Calculated properties

Compound & Symmetry & Method & V/N [Å3/atom] & experiment \\
\hline
rhombohedral TiVO$_3$ & R3c & r²SCAN+U & 10.4 & - \\
orthorhombic N$_2$Se$_2$SCl & Pbca & HSE06+D3 & 20.4 & volume = 21.30 Å³/atom (120 K, diffraction) \\
orthorhombic La$_2$ZnNiS$_5$ & Pbcm & r²SCAN+rVV10 & 21.7 & - \\
ZrTi2C & R-3m & DFT (r2SCAN) & 15.6 & - \\
Al3C & P3 & DFT (r2SCAN) & 13.7 & - \\
orthorhombic MgSc$_2$ZrO$_6$ & Ibca & DFT (r2SCAN) & 11.9 & - \\
trigonal GaNb$_3$N$_6$ & P$\bar{3}$m1 & DFT (r2SCAN) & 11.9 & - \\
monoclinic Y$_2$Co$_2$Ru & C2/c & DFT (r2SCAN) & 18.7 & - \\
tetragonal NaLiHgO$_2$ & P4/nmm & DFT (r2SCAN) & 14.6 & - \\
Li5Fe4SiO4(PO4)3 & P1 & r²SCAN+U & 11.6 & - \\
monoclinic CuAsF$_5$ & P2$_1$/m & r²SCAN+rVV10 & 13.4 & - \\
YbZnCl5 & P-1 & DFT (r2SCAN) & 31.6 & - \\
monoclinic YCrMoN$_4$ & Pc & DFT (r2SCAN) & 11.1 & - \\
CoTa2O7 & P-1 & r²SCAN+U+rVV10 & 11.1 & - \\
rhombohedral Nb$_{15}$Al$_3$Sn$_2$ & R32 & DFT (r2SCAN) & 17.9 & - \\
Cu3Co9O16 & Cm & r²SCAN+U & 9.3 & - \\